Computed values

formula  symmetry  system  functional  calculated bandgap [eV]  measured
TaZn3  P63/mmc  (10-11) surface, 9.4 Å film  r2SCAN+SOC  0.00  -
Co2Pd  P-62m  -  optPBE-vdW  0.00  -
LiCdHgGaTe4  I-4  -  TASK  1.94  -
Y4HfZr2O12  P-1  -  hybrid DFT (HSE06)  5.79  -
LaScP  I4/mmm  (100) facet, 8.3 Å film  HISS+SOC  0.00  -
BaCaSnAsP  Cmc21  -  MS2  0.68  -
NaScGe2O6  C2/c  (001) facet, 8.0 Å film  HISS  4.36  -
Cd4SeSTe2  I-4  -  WC  0.48  -
SrAuAg2  R3m  (11-20) facet, 4.7 Å film  hybrid DFT (HSE06)  0.00  -
In2Al2PAs3  Cmm2  -  HSE12  2.01  -
YPdBC  P4/nmm  -  hybrid DFT (HSE06)  0.00  -
CoIn  P6/mmm  -  PBEsol+DMFT  0.00  -
Y5HfN6  C2/m  (010) facet, 5.1 Å film  DFT (PBEsol)  0.00  -
Sr2ScBiO6  P21/c  (010) facet, 11.6 Å film  DFT (r2SCAN)  1.55  -
Sn3S5Se  P31m  -  HISS  2.58  -
ZrCuGa  P-6m2  -  HISS  0.00  -
Pd8Si2S  C2/m  (110) facet, 3.8 Å film  PBEsol+DMFT  0.00  -
PbMn2Cl6  P-31m  -  HSE12s  4.55  -
Cs2UO4  I4/mmm  (100) facet, 8.7 Å film  hybrid DFT (HSE06)  3.38  -
Au3GaSn  P21/m  (010) surface, 4.2 Å film  HSE12s+SOC  0.00  -
Pt3Cu4  C2/m  (001) facet, 12.2 Å film  hybrid DFT (HSE06)  0.00  -
NaLiCaBr4  Cm  -  DFT-LDA  4.15  -
ScAu2Zn  Fm-3m  (110) facet, 4.6 Å film  hybrid DFT (HSE06)  0.00  -
Bi2Se3  P21/m  (100) facet, 7.2 Å film  HSEsol  1.60  bulk Bi2Se3 (quintuple-layer structure, R-3m): band gap = 0.3 eV (ARPES)